Calculated properties

TlPO4 in Cmcm, (112) surface
functional: r2SCAN+rVV10
semilocal IP: 7.92 eV
semilocal EA: 6.46 eV

Au1 F1 O1(100) surface in C2/c
functional: r2SCAN+rVV10
semilocal IP: 8.67 eV
semilocal EA: 7.37 eV

Si7P6S2 in P2/m, (100) surface
functional: r2SCAN
semilocal IP: 5.82 eV
semilocal EA: 4.64 eV

Bi1 Li1 O3(001) surface in C2/m
functional: r2SCAN+rVV10
semilocal IP: 7.20 eV
semilocal EA: 5.69 eV

defect chalcopyrite CdGa2Se4 in I-4, (102) surface
functional: r2SCAN+rVV10
semilocal IP: 6.33 eV
semilocal EA: 4.31 eV

Cl6 Na2 Pd1(101) surface in P2$_{1}$/c
functional: r2SCAN+rVV10
semilocal IP: 7.54 eV
semilocal EA: 5.70 eV

Al1 Be2 Cu1 Te4(110) surface in P$\bar{4}$2m
functional: r2SCAN+rVV10
semilocal IP: 5.07 eV
semilocal EA: 3.55 eV

Br1 Nb1 O5 W1(001) surface in P2$_{1}$
functional: r2SCAN
semilocal IP: 7.59 eV
semilocal EA: 5.44 eV

BeTe in F-43m, (110) surface
functional: r2SCAN
semilocal IP: 5.41 eV
semilocal EA: 3.06 eV

defect chalcopyrite ZnAl$_{2}$Se$_{4}$(100) surface
functional: r2SCAN+rVV10
semilocal IP: 7.05 eV
semilocal EA: 4.06 eV

Al1 S4 Si1 Tl1(100) surface in P2
functional: r2SCAN
semilocal IP: 4.46 eV
semilocal EA: 2.07 eV

alpha-GeS(100) surface
functional: r2SCAN+rVV10
semilocal IP: 5.04 eV
semilocal EA: 3.76 eV
experiment: GeS (Pnma): electron affinity 4.11 eV (photoemission ionisation energy minus band gap); GeS (orthorhombic (GeS-type, Pnma)): ionisation energy 5.7 eV (photoemission)

Al2 La1 Lu1 O6(11$\bar{2}$0) surface in R3, against: SiC
functional: r2SCAN
semilocal IP: 6.84 eV
semilocal EA: 1.28 eV

F2 N2 S2 Th3(001) surface in I$\bar{4}$m2
functional: r2SCAN+rVV10
semilocal IP: 6.47 eV
semilocal EA: 4.90 eV

PbVO3Cl in Pnma, (100) surface
functional: r2SCAN+rVV10
semilocal IP: 6.52 eV
semilocal EA: 4.23 eV

TlBeAsS3 in Cmce, (001) surface
functional: r2SCAN+rVV10
semilocal IP: 4.89 eV
semilocal EA: 3.14 eV

matlockite PbClF(001) surface
functional: r2SCAN+rVV10
semilocal IP: 7.73 eV
semilocal EA: 3.83 eV

Bi1 Li3(111) surface in Fm$\bar{3}$m
functional: r2SCAN+rVV10
semilocal IP: 2.82 eV
semilocal EA: 2.03 eV
experiment: Bi1 Li3 (Fm-3m): ionisation energy 3.6 eV (photoemissive threshold)

Al1 Cl4 Cu1(100) surface in I$\bar{4}$
functional: r2SCAN+rVV10
semilocal IP: 6.24 eV
semilocal EA: 3.03 eV

Al1 Cu1 S2(010) surface in Pmc2$_{1}$
functional: r2SCAN+rVV10
semilocal IP: 5.15 eV
semilocal EA: 3.01 eV

Bi1 Na1 O3(001) surface in C2/m
functional: r2SCAN+rVV10
semilocal IP: 6.10 eV
semilocal EA: 4.55 eV

F1 Se1 Y1(001) surface in Pmmn
functional: r2SCAN+rVV10
semilocal IP: 5.11 eV
semilocal EA: 2.74 eV

Cd1 Cu2 I4(101) surface in I$\bar{4}$2m
functional: r2SCAN+rVV10
semilocal IP: 5.34 eV
semilocal EA: 3.59 eV

Hg1 Mo1 O4(111) surface in C2/c
functional: r2SCAN+rVV10
semilocal IP: 7.57 eV
semilocal EA: 5.06 eV